Simulation summary

Crystal, Space group, Theory, Volume per atom [Å³ per atom], measured
AgNiCl4, P2/m, r²SCAN+rVV10, 21.4, -
KAgBr2, Cmcm, HSEsol, 31.3, -
CsFeSe2, C2/c, r²SCAN+rVV10, 31.8, -
glaserite-type Rb3Lu(PO4)2, -, DFT-HSE06, 16.2, -
Ra2FeGeO6, P21, DFT-r2SCAN, 18.0, -
ZnCrF6, R-3, r²SCAN+U, 11.9, -
Li2ThTeO6, P21, DFT-r2SCAN, 12.8, -
CsPb2I2Cl3, C2/c, DFT-PBE, 37.0, -
EuGaSnH, P3m1, DFT-r2SCAN, 20.9, -
LuCuTe2, P21/m, DFT-r2SCAN, 27.1, -
LiIO3, P63, r²SCAN+D4, 13.1, volume = 13.44 Å³/atom (diffraction)
Sc3Tl2, Immm, DFT-r2SCAN, 23.4, -